W$_{3}$GeSi$_{5}$ (space group Fmm2, no. 42), at a pressure of 5 GPa by GGA-PBEsol => volume 13 Å³ per atom
ordered Mg$_{0.25}$Zn$_{0.75}$O (space group Pm, no. 6) by SevenNet-0+D3(BJ) (machine-learned potential) => volume 12 Å³ per atom
PdNi$_{3}$SiGe$_{3}$ (space group Pm, no. 6) by GGA-PBEsol => volume 14 Å³ per atom
SbGaNAs (space group P3m1, no. 156) by GGA-PBEsol => volume 19 Å³ per atom
WN (space group P63mc) by MACE-MPA-0 (machine-learned potential) => volume 12 Å³ per atom [measured: WN (P-6m2): volume = 10.23 Å³/atom (diffraction)]
KCo2Hg9 (space group P6/mmm) by MACE-MPA-0 (machine-learned potential) => volume 25 Å³ per atom
ordered Sc$_{0.5}$Al$_{0.5}$N (space group P4/mmm, no. 123) by MACE-MPA-0 (machine-learned potential) => volume 10 Å³ per atom
CdZn$_{5}$O$_{6}$ (space group Cm, no. 8), (100) plane strained biaxially by +2.4% by PET-MAD-S 1.6 (machine-learned potential) => volume 13 Å³ per atom
TiCoNiSi$_{6}$ (space group P3m1, no. 156) by SevenNet-0 (machine-learned potential) => volume 14 Å³ per atom
corundum-type Mg$_{4}$Ta$_{2}$O$_{9}$, (11$\bar{2}$0) plane strained biaxially by +3% by GGA-PBEsol => volume 11 Å³ per atom [measured: unstrained Mg4Ta2O9 (P-3c1): volume = 10.82 Å³/atom (diffraction)]
monoclinic Hf2MoTiO8 (space group Pm) by GGA-PBEsol (remark: not the ground state) => volume 11 Å³ per atom
Ti$_{4}$NbN$_{5}$ (space group R$\bar{3}$m, no. 166), -0.75% axial strain in the [11$\bar{2}$0] direction by PET-MAD-S 1.6 (machine-learned potential) => volume 10 Å³ per atom
Ge5SiN8 (space group R-3m), -0.8% biaxial strain in the (0001) plane by GGA-PBEsol => volume 10 Å³ per atom
PbMgSeTe (space group R3m, no. 160) by PET-OMat-S (machine-learned potential) => volume 28 Å³ per atom
L12 NiPt$_{3}$, (110) plane strained biaxially by -1.2% by GGA-PBE => volume 14 Å³ per atom
CdSnN$_{2}$ (space group R3m, no. 160) by GGA-PBE => volume 17 Å³ per atom